Calculations on ReCoGe (P63/mmc) with HISS yield a volume of 12.4 Å³ per atom.
Calculations on intermetallic Mg2PtPd (Cmmm) with TM yield a volume of 15.3 Å³ per atom.
With r²SCAN, we obtain for Sc2InAlN4 (P2/m) a volume of 11.0 Å³ per atom.
Calculations on SiGe (P-6m2) with HSE yield a volume of 21.3 Å³ per atom.
With HSE, we obtain for Au2CuAsS4 (I-42m) a volume of 20.9 Å³ per atom.
Calculations on indium aluminum antimonide (InAlSb2) (P-4m2) (-1.6% isotropic strain within the (001) plane) with PET-MAD-S 1.6+D3(BJ) (machine-learned potential) yield a volume of 31.2 Å³ per atom.
Calculations on VTa (Cmmm) with GGA-PBEsol yield a volume of 15.5 Å³ per atom.
With GGA-PBEsol, we obtain for Zn3Se2Te (P3m1) a volume of 24.2 Å³ per atom.
With HSE12, we obtain for barium hafnium oxide (Ba2HfO4) (Pbam) a volume of 16.7 Å³ per atom.
With MACE-MPA-0+D3(BJ) (machine-learned potential), we obtain for tantalum niobium cobalt germanide (Ta3NbCo4Ge4) (P-43m) (under uniaxial strain of -0.5% in the [110] direction) a volume of 15.3 Å³ per atom.
With DFT-LDA, we obtain for MgHgZn2S4 (R3m) a volume of 21.0 Å³ per atom.
Calculations on Cd3ZnSSe2Te (Cm) (under uniaxial strain of +3% in the [010] direction) with PET-OMat-S (machine-learned potential) yield a volume of 29.0 Å³ per atom.
Calculations on Ba2Ga3Sn (Pmm2) with GGA-PBEsol yield a volume of 29.3 Å³ per atom.
With HSE, we obtain for LiAgSe (P63/mmc) a volume of 19.5 Å³ per atom.
With r²SCAN, we obtain for Ca2Au2Ag2Si3Ge (C2) a volume of 19.2 Å³ per atom.
Calculations on Pt2CuRu3Zr3Sc3 (Imm2) with PET-OMat-S (machine-learned potential) yield a volume of 17.5 Å³ per atom.
With AM05, we obtain for intermetallic Sc2AuAl (P4/mmm) a volume of 19.1 Å³ per atom.
With PET-MAD-S 1.6 (machine-learned potential), we obtain for calcium zirconium selenide (Ca6ZrSe8) (Fm-3m) (-0.75% isotropic strain within the (001) plane) a volume of 27.0 Å³ per atom.
With HSE06+D3(BJ), we obtain for ZnGa2Te4 (zinc gallium telluride) (R-3m) a volume of 28.4 Å³ per atom.
With r²SCAN, we obtain for SrN2 (I4/mmm) a volume of 15.2 Å³ per atom.
Calculations on hafnium platinum silicide (HfPtSi) (F-43m) (pressurized to 5 GPa) with PET-MAD-S 1.6+D3(BJ) (machine-learned potential) yield a volume of 17.9 Å³ per atom. As measured, HfPtSi (Pnma) at ambient pressure has a volume of 15.91 Å³/atom (diffraction).
With rev-vdW-DF2, we obtain for intermetallic TiNbAl (P6_3/mmc) a volume of 16.7 Å³ per atom.
Calculations on AgAlS2 (silver aluminum disulfide) (P6_3/mmc) with PET-OMat-S (machine-learned potential) yield a volume of 20.1 Å³ per atom. Experiment gives AgAlS2 (P3m1) a volume of 18.14 Å³/atom (diffraction).
With GGA-PBEsol, we obtain for Ge4Se3S (Cm) a volume of 26.2 Å³ per atom.
With MACE-MPA-0 (machine-learned potential), we obtain for strontium iridium aluminum silicide (Sr2Ir2AlSi) (P4mm) (-3% isotropic strain within the (001) plane) a volume of 23.7 Å³ per atom.
With r2SCAN+SOC, we obtain for NaGeSb (P6_3mc) (+1% isotropic strain within the (0001) plane) a volume of 28.2 Å³ per atom.
With PET-OMAD-S (machine-learned potential), we obtain for NbTa2AsSb2 (Amm2) a volume of 19.5 Å³ per atom.
With DFT-LDA, we obtain for Rb2PdTeSe (Imm2) a volume of 30.0 Å³ per atom.
With r²SCAN, we obtain for AuCu2Zn (I-4m2) a volume of 13.5 Å³ per atom.
With GGA-PBEsol, we obtain for epsilon1-tricopper germanide (Pmmn) a volume of 12.2 Å³ per atom.
Calculations on Si4Ge3C (P-43m) with HSE12s yield a volume of 17.9 Å³ per atom.
Calculations on cesium cadmium tin bromide (Cs2CdSnBr6) (Fm-3m) with WC yield a volume of 36.1 Å³ per atom.